compound, symmetry, case, method, remark, result, measured
wurtzite CuCl, P6_3mc, -1.5% biaxial strain in the (0001) plane, DFT-r2SCAN, -, theoretical minimum vertical band gap 1.123 eV, "unstrained CuCl (zincblende, F-43m): band gap 3.4 eV"
In3GaSe3S, P3m1, -, GW (G₀W₀@PBEsol), -, theoretical bandgap 1.07 eV, -
BaCaHfZrO6, I-4, -, PBE0@PBE, -, theoretical minimum vertical band gap 6.431 eV, -
Sn3S2Se, P-3m1, +3.6% shear strain between [0001] and [1-100], DFT-PBE, -, energy difference ΔE with respect to the unstrained lattice 4.790 meV per atom; shear stress component 1.659 GPa, -
InGaAl2P4, Pm, -1.5% uniaxial strain along [010], HSE06@PBE, -, theoretical bandgap 2.20 eV, -
MgGeO3, Cm, -, DFT-r2SCAN, -, shortest O–X distance (X in the first shell) 1.718 Å, -
AlGa4P3As2, R3m, -, GFN1-xTB (tight binding), -, lowest zone-center optical phonon frequency (negative if imaginary) 40.42 cm^-1, -
Ba3Co2O5, Immm, -, DFT-r2SCAN, -, magnetization M 0.00 μB/atom, -
ordered Si0.5Ge0.5O2, Cmmm, -, DFT-PBEsol, -, volume 8.6 Å³ per atom, -
GaAl3Se4, I-42m, -, PW91, -, density of states within about 0.2 eV of the Fermi energy 0.087 states/eV per atom, -
AlGa2Sb3S9, -, 2D slab, DFT-HSE06, -, theoretical minimum vertical band gap 1.770 eV, -
ordered Rb0.5Li0.5S, P3m1, -, DFT-PBE, -, theoretical minimum vertical band gap 1.454 eV, -
ordered Sn0.25Si0.75O2, P3, +1.5% biaxial strain in the (0001) plane, rigid-ion Morse (force field), -, "energy difference ΔE with respect to the unstrained lattice 3.391 meV per atom; average in-plane normal stress (+ tensile, − compressive) 1.906 GPa", -
B20 CoSi, -, "+1.5% biaxial strain in the (111) plane, other dimensions held", GFN1-xTB (tight binding), without LO-TO splitting, highest phonon wavenumber at q = 0 (without LO–TO splitting) 387 cm^-1, "unstrained CoSi (P213): highest zone-centre phonon 420 cm⁻¹ (single crystal, infrared reflectivity)"
CsCl-type KI, -, -, DFT-PBE, -, static dielectric constant 11.1, "KI (Fm-3m): static permittivity 5 (298 K, at 94 GHz)"
TaCo, P-6m2, -, DFT-PBEsol, -, volume 14.1 Å³ per atom, -
SiSSe, P3m1, -, PET-OMat-S+D3(BJ) (machine-learned potential), -, volume 19.8 Å³ per atom, -
bcc Al, -, -, EAM (force field), doubtful: the cell is unstable against strain in DFT, c11 70.20 GPa; c12 72.53 GPa; c44 29.96 GPa, -
trigonal Te, P3121, +0.75% biaxial strain in the (10-10) plane, HSE06+D3(BJ), -, theoretical bandgap 0.60 eV, "unstrained Te (hexagonal, P3121): band gap 0.32 eV (electrical conductivity)"
ordered W0.5Mo0.5O3, Imma, +1% uniaxial strain along [010], MACE-MPA-0 (machine-learned potential), -, energy difference ΔE with respect to the unstrained lattice 1.872 meV per atom; stress along the uniaxial loading direction (positive for tension) 4.110 GPa, -
Li2TaNbO6, Pmm2, -, SevenNet-l3i5 (machine-learned potential), -, GH 56.83 GPa; Young's modulus (Voigt–Reuss–Hill average) 146.7 GPa, -
ordered TlCl0.5Br0.5, P4mm, -, DFT (LDA), -, E_f -1.23 eV/atom, -
Nb6Fe8Zn15, Fm-3m, -, DFT-PBE, -, "theoretical gap between occupied and unoccupied bands at the sampled k-points (may overestimate the band gap, reported as 0 below 0.1 eV) 0.00 eV", -
Si5C3Ge2, I-4m2, -, DFT-PBEsol, -, a 3.313 Å; c-axis length 25.11 Å; volumetric mass density 3.877 g/cm3; mean NN distance 2.014 Å; shortest Ge–X distance (X in the first shell) 2.320 Å; d_max from Ge to its first coordination shell 2.323 Å, -